Computed values

formula & space group & system & measured & functional & result \\
\hline
Ag$_{3}$Cu$_{2}$Sc & Imm2 & - & - & DFT (r2SCAN) & lattice parameter a 4.998 Å; unit-cell parameter b 5.402 Å; lattice constant c 7.215 Å; ρ$_{calc}$ 8.450 g/cm^3; average nearest-neighbor distance 2.673 Å; average distance from Sc to its 16 nearest neighbors 3.065 Å \\
ZnSnGePAs & P1 & - & - & DFT (r2SCAN) & lattice parameter a 3.950 Å; unit-cell parameter b 4.811 Å; lattice constant c 6.256 Å; ρ$_{calc}$ 5.484 g/cm^3; average nearest-neighbor distance 2.453 Å; average distance from As to its 4 nearest neighbors 2.574 Å \\
AgInSe$_{2}$ & R$\bar{3}$m & - & a = 3.947, c = 19.884 Å (α-NaFeO2 type, 300 K, high-pressure phase, metastable at 1 bar); AgInSe2 (chalcopyrite, I-42d): density = 5.81 g/cm³ (X-ray) & DFT (PBEsol) & lattice parameter a 3.940 Å; lattice constant c 19.33 Å; ρ$_{calc}$ 7.296 g/cm^3; average nearest-neighbor distance 2.785 Å; average distance from Se to its 6 nearest neighbors 2.787 Å \\
YCoFeGe$_2$ & No. 119 & - & - & DFT (r2SCAN) & lattice parameter a 3.982 Å; lattice constant c 9.862 Å; ρ$_{calc}$ 7.410 g/cm^3; average nearest-neighbor distance 2.465 Å; average distance from Ge to its 5 nearest neighbors 2.366 Å \\
Al$_{2}$CuLiSe$_{4}$ & I$\bar{4}$ & - & - & hybrid DFT (HSE06) & lattice parameter a 5.717 Å; lattice constant c 10.95 Å; ρ$_{calc}$ 4.088 g/cm^3; average nearest-neighbor distance 2.417 Å; average distance from Se to its 4 nearest neighbors 2.442 Å \\
Cu$_{2}$O$_{2}$Sr & I4$_{1}$/amd & - & a = 5.48, c = 9.82 Å, density = 5.51 g/cm³ (single crystal, direct density measurement) & hybrid DFT (HSE06) & lattice parameter a 5.499 Å; lattice constant c 9.834 Å; ρ$_{calc}$ 5.511 g/cm^3; average nearest-neighbor distance 1.968 Å; average distance from Cu to its 2 nearest neighbors 1.846 Å \\
Ga$_{2}$Pu & P6/mmm & - & a = 4.248, c = 4.107 Å (AlB2 type), density = 9.77 g/cm³ (AlB2 type, X-ray) & DFT (PBEsol) & lattice parameter a 4.512 Å; lattice constant c 3.259 Å; ρ$_{calc}$ 11.09 g/cm^3; average nearest-neighbor distance 2.761 Å; average distance from Ga to its 3 nearest neighbors 2.605 Å \\
CoSnZn & Amm2 & - & - & DFT (r2SCAN) & lattice parameter a 4.253 Å; unit-cell parameter b 5.476 Å; lattice constant c 8.587 Å; ρ$_{calc}$ 8.071 g/cm^3; average nearest-neighbor distance 2.506 Å; average distance from Sn to its 6 nearest neighbors 2.622 Å \\
CoHfRuSc & P4mm & - & - & DFT (r2SCAN) & lattice parameter a 3.186 Å; lattice constant c 6.368 Å; ρ$_{calc}$ 9.849 g/cm^3; average nearest-neighbor distance 2.741 Å; average distance from Hf to its 14 nearest neighbors 2.926 Å \\
A15 Nb3Al & Pm-3n & - & a = 5.186 Å (cubic), density = 7.3 g/cm³ (A15) & DFT (r2SCAN) & lattice parameter a 5.180 Å; ρ$_{calc}$ 7.305 g/cm^3; average nearest-neighbor distance 2.666 Å; average distance from Al to its 12 nearest neighbors 2.896 Å \\
SnAsSe3 & - & sheet & - & r2SCAN+D3(BJ) & lattice parameter a 3.840 Å; average nearest-neighbor distance 2.699 Å; out-of-plane distance between the outermost atoms 6.625 Å \\
Ga$_{2}$VZn & I$\bar{4}$m2 & - & - & DFT (r2SCAN) & lattice parameter a 3.643 Å; lattice constant c 8.596 Å; ρ$_{calc}$ 7.446 g/cm^3; average nearest-neighbor distance 2.576 Å; average distance from Ga to its 12 nearest neighbors 2.737 Å \\